C6H20N2O9Pt (P-1): theory against experiment

Volume
- calculated, r2SCAN+rVV10: 8.16 Å³/atom
- experiment: 8.39 Å³/atom (100 K, diffraction)